Calculations on FeWSn2 in P21 (+2.4% biaxial strain in the (010) plane) with PBEsol yield a net magnetic moment of 0.53 μB/atom.
Calculations on hcp Ir in P63/mmc (+2% biaxial strain in the (0001) plane) with LAK yield a volume of 15.1 Å³/atom. As measured, unstrained Ir (Fm-3m) has a volume of 14.15 Å³/atom (diffraction).
With PBEsol, we obtain for wurtzite InSb in P63mc (-1.5% biaxial strain in the (0001) plane, other dimensions held) a mean distance to the nearest neighbour of 2.791 Å, a shortest distance from In to its first shell of neighbours of 2.791 Å and a longest distance from In to its first shell of neighbours of 2.810 Å.
Calculations on orthorhombic ordered W0.5Mo0.5 in #65 (+2% equibiaxial strain in (010), other strain components zero) with PBE (remark: without LO-TO splitting) yield a highest zone-center phonon frequency of 220 cm-1.
Calculations on monoclinic SnZn4S6 in #9 with PBE yield a formation energy of -0.54 eV/atom.
With PBE, we obtain for CuPt-ordered InP0.5As0.5 in #160 (biaxially strained by -1% in the (0001) plane) (remark: doubtful: the gap is so narrow that the bands may be crossed or inverted) a calculated smallest direct gap of 0.145 eV.
With PBE, we obtain for a free-standing 2D crystal of ordered ZrSe1.75S0.25 an electron affinity of 5.50 eV.
Calculations on monoclinic Co3Pt2Fe4Mn in #6 with PET-OMat-S (machine-learned potential) yield a lowest optical phonon at the zone centre (negative if imaginary) of 75.67 cm⁻¹.
With r²SCAN, we obtain for Mn3Co3AsP2 in P-62m a calculated band gap of 0.00 eV.
With HSE06, we obtain for ceria (CeO2) in Fm-3m (+1% biaxial strain in the (001) plane) a calculated band gap of 3.49 eV. Measurements on unstrained CeO2 (Fm-3m) find a band gap of 3.2 eV (approximate value).
Calculations on tetragonal Ti2HfN2O in #107 with PET-OMat-S (machine-learned potential) yield a volume of 10.6 Å³/atom.
Calculations on orthorhombic ordered Sn0.75Si0.25O2 in #65 (at a pressure of 5 GPa) with LDA yield a hole mass (harmonic mean over directions) of 1.522 m_e.
Calculations on CaMg2Bi2 in P-3m1 with PBEsol yield a formation energy of -0.57 eV/atom.
Calculations on Sc2ZnO4 spinel (biaxially strained by -1% in the (001) plane) with r2SCAN+D3(BJ) yield a volume of 11.6 Å³/atom.
With LDA, we obtain for cubic ZnAc2Ge in #225 (at the lattice parameters of Ac2ZnSn) a density of states within about 0.2 eV of the Fermi level of 0.974 states/eV per atom and a mean Fermi velocity of 3.612 10⁵ m/s.
Calculations on a free-standing 2D crystal of Sn3HfS8 (in-plane strain: -1%, biaxial) with LDA yield an ionization energy of 6.60 eV.
Calculations on a free-standing 2D crystal of iron(II) bromide (in-plane strain: +1%, biaxial) with r²SCAN yield a work function of 5.33 eV.
With PET-OMat-S (machine-learned potential), we obtain for monoclinic Sn2CuPdAg4 in #6 (biaxially strained by -0.75% in the (001) plane) a volume of 18.0 Å³/atom.
With PBEsol, we obtain for a free-standing 2D crystal of GeSb2Se2Te2 (remark: doubtful) an ionization energy of 5.68 eV.
With PBE, we obtain for CuIn4 in I4/mmm a density of states within about 0.2 eV of the Fermi level of 0.405 states/eV per atom.
Calculations on monoclinic Co3FeB4 in #6 with PET-OMat-S (machine-learned potential) yield a bulk modulus of 291 GPa.
Calculations on a free-standing 2D crystal of VW2S5Se with LDA yield a net magnetic moment of 0.00 μB/atom.
With PBEsol, we obtain for K3As5O9 in P31m a lowest optical phonon at the zone centre (negative if imaginary) of 34.03 cm⁻¹, a mean electronic relative permittivity of 3.064, a long-wavelength refractive index (mean over directions) of 1.750 and a birefringence (extraordinary less ordinary index) of -0.223.
With PBEsol, we obtain for In2GaAlO6 in Cm (-2.4% biaxial strain in the (100) plane) a calculated smallest direct gap of 1.881 eV.
With r²SCAN, we obtain for orthorhombic Cd3SeTe2 in #21 a longest distance from Se to its first shell of neighbours of 2.725 Å.
Calculations on tetragonal TiCs3F7 in #127 with PBE yield a volume of 21.6 Å³/atom. In the lab, TiCs3F7 (P4/mbm) shows a volume of 20.60 Å³/atom (diffraction).
With r2SCANh, we obtain for Hg2SSe in P3m1 (-2% biaxial strain in the (0001) plane) (remark: doubtful: the k-mesh, or the interpolation on it, may be too coarse) a calculated band gap of 0.25 eV.
Calculations on brookite TiO2 in Pbca with PBE yield a volume of 11.0 Å³/atom. When it is measured, the volume is 10.72 Å³/atom (diffraction).
Calculations on Si2CGe in P-4m2 (+1% uniaxial strain along [110]) with GFN1-xTB (tight binding) yield a calculated smallest direct gap of 0.833 eV.
With PBE+U, we obtain for tiemannite (mercury selenide) a calculated band gap of 0.00 eV. Experiment gives HgSe (F-43m) a band gap of 0.0 eV (zero-gap material).
With PBEsol, we obtain for TiNbWN3 in P3m1 a formation energy of -1.08 eV/atom.
With rev-vdW-DF2, we obtain for monoclinic ordered W0.25Mo0.75O3 in #6 (under uniaxial strain of -1.2% in the [100] direction) a calculated smallest direct gap of 1.976 eV.